{"formula": "paratellurite (tellurium(IV) oxide)", "case": "Cd-on-Te substitution (CdTe), on 1 of 16 sublattice sites", "xc": "r²SCANh", "calculated max. energy gap near EF [eV]": 2.812, "calculated HOMO-LUMO gap [eV]": 0.203, "experiment": "TeO2 (P41212): optical gap = 3.69 eV (from a Tauc plot for an indirect gap, at room temperature, by diffuse reflectance, on a powder)"}